Within r2SCAN+D3(BJ), InSe₃ (P1, No. 1) is found to have a computed widest band gap in the vicinity of the Fermi level of 0.946 eV and a computed energy of the lowest unoccupied state relative to the highest occupied state of 0.946 eV.

A neutral Zn vacancy in Cd2HgZnTe4 (Pmm2) (32-atom cell) was studied in HSE06 hybrid DFT, where its computed widest band gap in the vicinity of the Fermi level equals 1.109 eV.

In at the Mg position (In_{Mg}) in Mg₂MnO₃ (C2/m, No. 12) (site fraction 1/8) was studied in DFT (PBEsol), where its computed widest band gap in the vicinity of the Fermi level equals 0.451 eV and its computed energy of the lowest unoccupied state relative to the highest occupied state equals 0.000 eV.

Within DD-RSH-CAM, As at the In position (As_{In}) in chalcopyrite AIS (site fraction 1/10) is found to have a computed widest band gap in the vicinity of the Fermi level of 1.604 eV and a computed energy of the lowest unoccupied state relative to the highest occupied state of 1.604 eV. In experiments on undoped AgInS2 (I-42d), the band gap is 1.86 eV (300 K, polarized electroreflectance).

Within HSE06 hybrid DFT, Bi at the Sb position (Bi_{Sb}) (site 1 of 2) in Ba₃Sb₂O (Pbam, No. 55) (site fraction 1/16) is found to have a computed widest band gap in the vicinity of the Fermi level of 0.877 eV and a computed energy of the lowest unoccupied state relative to the highest occupied state of 0.877 eV.

Ni at the Zn position (Ni_{Zn}) in ilmenite-type zinc metagermanate (R-3, No. 148) (site fraction 1/8) was studied in r2SCAN meta-GGA, where its computed widest band gap in the vicinity of the Fermi level equals 2.626 eV and its computed energy of the lowest unoccupied state relative to the highest occupied state equals 2.626 eV.

Within B3LYP, ordered In₀.₈₇₅Al₀.₁₂₅Sb (Amm2, No. 38) is found to have a computed widest band gap in the vicinity of the Fermi level of 0.603 eV and a computed energy of the lowest unoccupied state relative to the highest occupied state of 0.603 eV.

Within B1WC, W8Sn4TeS15Se8 (P1) is found to have a computed widest band gap in the vicinity of the Fermi level of 1.015 eV and a computed energy of the lowest unoccupied state relative to the highest occupied state of 1.015 eV.